First-principles data

## Sr₂MgSb₂ in Cmc2₁, ε = -2.4% along [001], all other strain components zero
HSE06 results
theoretical band-gap energy: 1.29 eV

## ordered V₂Te₀.₂₅Se₀.₇₅ in I4mm
HSEsol results
theoretical band-gap energy: 0.00 eV

## rock-salt HfC
HSE12s+SOC results
theoretical band-gap energy: 0.00 eV

## In₆TeS₁₂ in R3̄
HSE06 results
remark: doubtful: it relaxed to a cell whose proportions differ from the given one's by over 8%
formation energy: -0.36 eV atom⁻¹

## Cd2ZrO4 in Imma
r2SCAN+D3(BJ) results
minimum optical phonon frequency ω_min at the Γ point (imaginary modes negative): 47.45 1/cm
average electronic part of the relative permittivity: 4.363
orientationally averaged refractive index in the long-wavelength limit: 2.089

## Rb₃RhH₆ in Fm3̄m, ε_[110] = -1.6%, uniaxial
r2SCAN results
total (electronic + ionic) dielectric constant: 7.3

## LaFClI in R3m, +1.5% biaxial strain in (0001), no Poisson relaxation
r2SCAN+D3(BJ) results
remark: without LO-TO splitting
highest-frequency Γ mode without LO–TO splitting: 279 1/cm

## Rb2BeO2 in I4/mmm
PBEsol+D3(BJ) results
hole effective mass (harmonic mean over directions): 1.953 m_0

## Na₂YScSeS₃ in Pm
r2SCAN+D3(BJ) results
remark: doubtful: it includes the strain energy of another functional's geometry
Na₂YScSe₄–Na₂YScS₄ mixing energy (P2/m endmembers as reference): 2.145 meV atom⁻¹

## MgPtPd₂ in P4/mmm, +2% (001) biaxial strain
HSE06 results
remark: without LO-TO splitting
highest-frequency Γ mode without LO–TO splitting: 255 1/cm

## HfVI₆ in C2/m, -0.75% (0001) biaxial strain
PBEsol+DMFT results
largest screened d-shell local moment in the paramagnetic phase: 2.993 μ_B
largest instantaneous d-electron local moment: 3.133 μ_B

## Mg₃Y₃PdSi₂ in P6̄2m
PBEsol results
minimum optical phonon frequency ω_min at the Γ point (imaginary modes negative): 108.9 1/cm
ρ_ph(300 K) in the ab plane: 75.03 μΩ-cm
phonon-limited resistivity along the c axis at 300 K: 24.92 μΩ-cm
λ: 0.272
mean free path of electrons at 300 K: 6.689 nm

## NaInS₂ in P3̄m1
PET-OMat-S (machine-learned potential) results
remark: without LO-TO splitting
highest-frequency Γ mode without LO–TO splitting: 272 1/cm
expt.: NaInS2 (rhombohedral layered, R-3m): highest zone-centre phonon 293 cm⁻¹ (film, 300 K, Raman)

## ordered NbAs₀.₁₂₅P₀.₈₇₅ in Cmm2
MACE-MPA-0 (machine-learned potential) results
minimum optical phonon frequency ω_min at the Γ point (imaginary modes negative): 82.99 1/cm

## CsCdSb in P6₃/mmc
PET-OMAD-S+D3(BJ) (machine-learned potential) results
compression modulus: 26 GPa

## RuIr₃ in Pm3̄m
PBEsol results
ρ(300 K): 5.2 μΩ-cm